At the HSE06 level, rhombohedral Ag$_{3}$GeF$_{7}$ (R3m) (+1.5% axial strain in the [11-20] direction) shows a calculated E$_{g}$^dir of 2.673 eV.

According to TM, V3Te2Se2 (C2/m) (spins alternating (010) planes) has an average volume per atom of 20 Å3/atom.

According to rSCAN, GeSiC (P-3m1) has a DOS near E$_{F}$ (about ±0.2 eV) of 0.163 states/eV per atom.

According to r2SCAN, tetragonal Ca$_{5}$Pb$_{4}$Al (P4/mmm) (at p = 2 GPa) has a DOS near E$_{F}$ (about ±0.2 eV) of 0.345 states/eV per atom.

According to r²SCAN+D3(BJ), monoclinic C$_{5}$H$_{5}$Br$_{5}$ (P2$_{1}$/c) (at p = 8 GPa) has a softest optical mode frequency at q = 0 (negative if unstable) of 51.10 cm-1.

According to PET-OMat-S (machine-learned potential), LaY2In3Se6 (C2/m) (C2/m order with 56% unlike pairs) has an energy relative to the C2/m ordering with 67% unlike pairs of 0.061 meV/atom.

According to r2SCAN, Nb7Co6 (R-3m) (at 4 GPa) has a DOS near E$_{F}$ (about ±0.4 eV) of 0.984 states/eV per atom.

At the PBEsol level, Pd6AuCu (P4/mmm) (remark: without LO-TO splitting) shows a maximum zone-center phonon frequency (no LO-TO splitting) of 229 cm-1.

At the PBEsol level, rhombohedral MgFeCl$_{6}$ (R-3) shows a DOS spin polarization near E$_{F}$ of -99.98 % and a largest local spin magnetic moment μ$_{spin}$ of 1.620 μ_B.

According to r2SCAN, hexagonal CaCu$_{3}$Si$_{2}$ (P6/mmm) has an elastic constant C$_{33}$ of 248.7 GPa, an elastic constant C$_{44}$ of 54.82 GPa, an isotropic Poisson ratio (VRH) of 0.275, a polycrystalline longitudinal sound velocity of 5.759 km s⁻¹, a transverse wave speed c$_{T}$ in a polycrystalline solid of 3.207 km s⁻¹ and a Debye characteristic temperature from elastic data of 430.8 K.

According to vdW-DF3-opt1, GaAl5P5As (P3m1) has an average electron effective mass of 0.33 m_0.

According to HSE06, Sc8SnSi3N2 (Amm2) (remark: doubtful: it includes the strain energy of another functional's geometry) has a formation enthalpy of -1.1 eV/atom.

Experiment gives unstrained PbS (Fm-3m) a highest zone-centre phonon of 65 cm⁻¹ (at 300 K). At the PET-MAD-S 1.6 (machine-learned potential) level, B1 lead sulphide (+1% equibiaxial strain in (110)) (remark: without LO-TO splitting) shows a maximum zone-center phonon frequency (no LO-TO splitting) of 75 cm-1.

At the PBEsol level, Mg2Pb2SnSe5 (I4/mmm) shows a formation enthalpy of -0.7 eV/atom.

Measurements on Cu2HgSnS4 (I-42m) at ambient pressure find a band gap of 0.9 eV (powder, diffuse reflectance). According to HSE06, tetragonal Cu$_{2}$HgSnS$_{4}$ (I-42m) (at p = 6 GPa) has a calculated E$_{g}$^dir of 0.879 eV and a median of the energy distribution of optical transitions of 5.084 eV.

According to PBEsol, monoclinic H$_{2}$CdF$_{4}$ (C2/m) (at p = 2.5 GPa) has a calculated E$_{g}$^dir of 4.521 eV.